Computed values

Calculations on CsCl-type LuPd (space group Pm-3m, cubic) with r2SCANh yield a lattice constant a of 3.419 Å. As measured, it has a = 3.415 Å (CsCl type).
Calculations on chalcopyrite ZnGeP2 (space group I-42d) (on the r2SCAN structure) with r2SCAN with independent particles and G0W0's gap (remark: at long wavelengths) yield a refractive index of 3.14 and a birefringence of 0.0212. Experiment gives it a refractive index of 3.1 (chalcopyrite, mid-infrared) and a size of the birefringence of 0.039 (single crystal, positive (ne > no)).
With LAK, we obtain for RuO2 (space group Pa-3, cubic) a spin moment of Ru of 0.96 μB.
With HSEsol, we obtain for SrFe12O19 (space group P63/mmc, hexagonal) a volume of 10 Å³/atom. In experiments on it, the volume is 10.39 Å³/atom (diffraction).